Simulation summary

monoclinic TiPtNi$_2$Si$_4$ (Pm), +1.6% biaxial strain in (001), no Poisson relaxation; PBEsol; electronic density of states near the Fermi level (within about 0.2 eV) 0.363 states/eV per atom
cubic PdAl$_2$ (Fm-3m); TPSS; electronic density of states near the Fermi level (within about 0.2 eV) 0.382 states/eV per atom; ⟨v$_F$⟩ 10.68 10⁵ m/s
hexagonal WSiC$_2$ (P6$_3$mc); r2SCAN; electronic density of states near the Fermi level (within about 0.2 eV) 0.331 states/eV per atom
tetragonal NbAs$_2$ (I4/mmm); LDA; electronic density of states near the Fermi level (within about 0.2 eV) 0.461 states/eV per atom
hexagonal TaB$_2$; LDA; electronic density of states near the Fermi level (within about 0.2 eV) 0.311 states/eV per atom; ⟨v$_F$⟩ 9.205 10⁵ m/s
trigonal Cu$_2$AsCl (P3m1); PBEsol; electronic density of states near the Fermi level (within about 0.2 eV) 0.258 states/eV per atom; ⟨v$_F$⟩ 6.263 10⁵ m/s
tetragonal Sr$_2$CuO$_2$I$_2$ (I4/mmm), uniaxially strained by -2.4% along [110]; LDA (remark: doubtful); electronic density of states near the Fermi level (within about 0.2 eV) 0.137 states/eV per atom; uniaxial stress (tension positive) -2.969 GPa
cubic Sn$_7$Ge (P-43m), (110) plane strained biaxially by +0.75%; LDA; electronic density of states near the Fermi level (within about 0.2 eV) 0.047 states/eV per atom; elastic strain energy 1.187 meV per atom; average in-plane normal stress (+ tensile, − compressive) 0.746 GPa
orthorhombic Mg$_3$Sb$_2$As$_2$P$_2$ (Cmm2), uniaxially strained by +1% along [010]; PBEsol; electronic density of states near the Fermi level (within about 0.2 eV) 0.251 states/eV per atom; elastic strain energy 0.207 meV per atom; uniaxial stress (tension positive) 0.314 GPa
C15 HfFe$_2$, lattice fixed to that of LuFe$_2$; r2SCAN; electronic density of states near the Fermi level (within about 0.2 eV) 0.479 states/eV per atom; spin polarization around the Fermi energy -3.69 %; largest local spin magnetic moment μ$_{spin}$ 2.375 μ_B
AuIn2Sn2 (C2/c), +2.4% uniaxial strain along [001]; PBE; electronic density of states near the Fermi level (within about 0.2 eV) 0.479 states/eV per atom; uniaxial stress (tension positive) 0.923 GPa
orthorhombic TiTa$_2$Si$_6$ (C222), uniaxially strained by -2% along [010]; r2SCAN; electronic density of states near the Fermi level (within about 0.2 eV) 0.218 states/eV per atom; elastic strain energy 6.870 meV per atom; uniaxial stress (tension positive) -7.888 GPa
Zr5CN4 (C2/m), +1.6% biaxial strain in the (100) plane; LAK; electronic density of states near the Fermi level (within about 0.2 eV) 0.289 states/eV per atom
PdAu3Sn (P3m1), -1.5% biaxial strain in the (0001) plane; PW91; electronic density of states near the Fermi level (within about 0.2 eV) 0.436 states/eV per atom
tetragonal Ta$_2$Nb$_2$CN$_3$ (I4/mmm); optB88-vdW; electronic density of states near the Fermi level (within about 0.2 eV) 0.466 states/eV per atom
monoclinic Ni$_4$SiGe$_3$ (Cm); optB88-vdW; electronic density of states near the Fermi level (within about 0.2 eV) 0.360 states/eV per atom
orthorhombic AlSb (Pmmn), (100) plane strained biaxially by -0.8%; r2SCAN; electronic density of states near the Fermi level (within about 0.2 eV) 0.503 states/eV per atom; ⟨v$_F$⟩ 7.136 10⁵ m/s; elastic strain energy 0.431 meV per atom; average in-plane normal stress (+ tensile, − compressive) -0.611 GPa
bcc Fe (Im-3m); LDA; electronic density of states near the Fermi level (within about 0.2 eV) 1.046 states/eV per atom; ⟨v$_F$⟩ 4.198 10⁵ m/s; spin polarization around the Fermi energy 31.16 %; largest local spin magnetic moment μ$_{spin}$ 1.930 μ_B; vs lab value: ordered moment = 2.2 μB (for Fe, neutron scattering)
monoclinic Zr$_2$WMoN$_4$ (Cm), +1% biaxial strain in (001), no Poisson relaxation; PBEsol; electronic density of states near the Fermi level (within about 0.2 eV) 0.300 states/eV per atom; elastic strain energy 4.970 meV per atom; average in-plane normal stress (+ tensile, − compressive) 7.340 GPa
Hf2Nb3C2N3 (C2/m); rSCAN; electronic density of states near the Fermi level (within about 0.2 eV) 0.357 states/eV per atom
monoclinic PtSSe (C2/m); r²SCAN+rVV10 (remark: doubtful: the result may owe much to the strain of another method's geometry); electronic density of states near the Fermi level (within about 0.2 eV) 0.099 states/eV per atom
hexagonal NbWO$_4$ (P-6m2); PBE+D3(BJ); electronic density of states near the Fermi level (within about 0.2 eV) 0.435 states/eV per atom
ZnCdW2O6 (R3), at 10 GPa; LDA; electronic density of states near the Fermi level (within about 0.2 eV) 0.431 states/eV per atom
tetragonal SbTe$_4$ (P4/mcc); PBEsol (remark: doubtful); electronic density of states near the Fermi level (within about 0.2 eV) 0.371 states/eV per atom